DFT results

## ScHfAl$_4$ [F$\bar{4}$3m]
DFT (r2SCAN) results
enthalpy of formation: -0.52 eV atom⁻¹

## Hf3Nb2Ir3 [P63/mcm]
DFT (r2SCAN) results
computed energy gap: 0.00 eV

## RhPS [Pca21]
DFT-PBE results
computed energy gap: 1.37 eV

## spinel magnesium scandium selenide
DFT (r2SCAN) results
enthalpy of formation: -1.83 eV atom⁻¹

## ZnGe$_3$As$_2$ [I$\bar{4}$m2]
rev-vdW-DF2 results
computed energy gap: 0.00 eV

## SrCrF4 [I4/mcm]
r²SCAN+U results
volume per atom: 14.7 Å³ per atom
measured: volume = 14.64 Å³/atom (diffraction)

## tetragonal Li2CoOSe [#139]
DFT (r2SCAN) results
maximum magnetic moment on an individual atom: 2.31 Bohr magnetons
spontaneous magnetization: 0.00 T
FM stabilisation energy against the most favourable competing order: -62 meV per magnetic atom

## RbLuSe$_2$ [R$\bar{3}$m]
HSEsol results
net magnetic moment μ: 0.00 Bohr magnetons per atom

## FeIr3 [Pm-3m]
DFT (r2SCAN) results
maximum magnetic moment on an individual atom: 3.21 Bohr magnetons
spontaneous magnetization: 0.00 T
spin polarization ratio at the Fermi energy (absolute value): 0.0 %
FM stabilisation energy against the most favourable competing order: -53 meV per magnetic atom

## KRa$_2$CuO$_4$ [I4/mmm]
DFT (r2SCAN) results
net magnetic moment μ: 0.00 Bohr magnetons per atom

## BaAl$_2$SiTe$_6$ [P1]
DFT (r2SCAN) results
volume per atom: 34.7 Å³ per atom

## PaNi$_2$Al$_3$ [P6/mmm]
DFT (r2SCAN) results
enthalpy of formation: -0.60 eV atom⁻¹

## RbFeBrCl$_2$ [I4/mcm]
DFT (r2SCAN) results
volume per atom: 26.0 Å³ per atom

## NH4P4NH2I8 [P1]
r²SCAN+D4 results
computed energy gap: 1.64 eV

## Ca2LaRuO6 [Cmc21]
DFT (r2SCAN) results
remark: the magnetic order is undecided
maximum magnetic moment on an individual atom: 0.44 Bohr magnetons
spontaneous magnetization: 0.08 T
FM stabilisation energy against the most favourable competing order: 0.0 meV per magnetic atom

## Pr$_3$Mg$_3$Cu$_2$Ag [P$\bar{6}$2m]
DFT-PBE results
remark: 4f levels left out
computed energy gap: 0.00 eV

## potassium tetrafluorocuprate(II) [Cmce]
DFT (r2SCAN) results
calculated density: 3.35 g/cm3
energy relative to the most stable decomposition products: -6 meV/atom
cohesion energy: 3.86 eV atom⁻¹
measured: K2CuF4 (I4/mmm): density = 3.29 g/cm³

## Li$_8$Mn$_2$Pt$_3$RuO$_{16}$ [P1]
r²SCAN+U results
remark: the magnetic order is undecided
net magnetic moment μ: 0.27 Bohr magnetons per atom

## Tl$_2$NiCl$_5$ [P4/mmm]
r²SCAN+U results
calculated density: 4.79 g/cm3
energy relative to the most stable decomposition products: 135 meV/atom

## iron(III) fluoride [Pm$\bar{3}$m]
a test of r²SCAN+U's magnetic order (no splitting calculated) results
HSE06-calculated average altermagnetic (AM) splitting of opposite-spin bands: 0.000 eV

## Zr$_6$Co$_{23}$ [Fm$\bar{3}$m]
DFT (r2SCAN) results
volume per atom: 13.1 Å³ per atom
measured: volume = 13.17 Å³/atom (diffraction)

## Mg$_2$PoTe [I$\bar{4}$2d]
hybrid DFT (HSE06) results
computed energy gap: 2.53 eV

## rhombohedral ErB3O6 [#146]
DFT-PBE results
shear modulus G: 82 GPa
E: 210 GPa

## Eu3Lu3O2N4 [P4/mmm]
DFT (r2SCAN) results
enthalpy of formation: -2.21 eV atom⁻¹